DFT results

sodium aluminum molybdate (NaAlMo2O8) (P-3m1, trigonal) / LC-ωPBE / mean atomic volume 14.0 A^3/atom; vs lab value: NaAlMo2O8 (C2/c): volume 14.07 Å³/atom (diffraction)
Co2NiW (P4/mmm, tetragonal) / r²SCAN+rVV10 / mean atomic volume 11.3 A^3/atom
SiTaZr (I4/mmm, tetragonal) / r2SCAN meta-GGA / mean atomic volume 18.1 A^3/atom
PdAuAgIn (I-4m2) / AM05 / mean atomic volume 16.9 A^3/atom
CGeZr2 (R3m, rhombohedral) / DFT-LDA / mean atomic volume 15.9 A^3/atom
silicon phosphide (SiP) (R3m, rhombohedral) / r²SCAN+D3(BJ) / mean atomic volume 20.3 A^3/atom; vs lab value: SiP (Cmc21): volume 20.64 Å³/atom (293 K, diffraction)
copper(I) phosphate (Cu3PO4) (P-43m, cubic) / DFT (PBEsol) / mean atomic volume 11.0 A^3/atom
LiS2Y (I4_1/amd, tetragonal) / OFR2 / mean atomic volume 19.9 A^3/atom
IrNiW2 (Pmm2, orthorhombic), -1.5% strain applied along the [100] axis / r2SCAN meta-GGA / mean atomic volume 14.0 A^3/atom
Ca2CrO6Sb (C2/m, monoclinic) / PET-OMat-S (machine-learned potential) / mean atomic volume 12.0 A^3/atom
NaBiTi2O6 (P4mm) / LDA+U (remark: doubtful: it relaxed to a cell whose proportions differ from the given one's by over 8%) / mean atomic volume 11.7 A^3/atom
C3NTi4 (Cmmm, orthorhombic) / MACE-MPA-0 (machine-learned potential) / mean atomic volume 10.0 A^3/atom
C2SiTi (P3m1, trigonal), 12 GPa / r2SCAN meta-GGA / mean atomic volume 11.0 A^3/atom
CuInZr (P6_3mc, hexagonal) / DFT (PBEsol) / mean atomic volume 18.5 A^3/atom
Cu2GaSr (R-3m, rhombohedral) / r2SCAN meta-GGA / mean atomic volume 20.7 A^3/atom; vs lab value: volume 20.96 Å³/atom (diffraction)
ordered Sr0.25Ca0.75O (Pm-3m, cubic), +1% isotropic strain within the (001) plane / r²SCAN+D3(BJ)-ATM / mean atomic volume 14.8 A^3/atom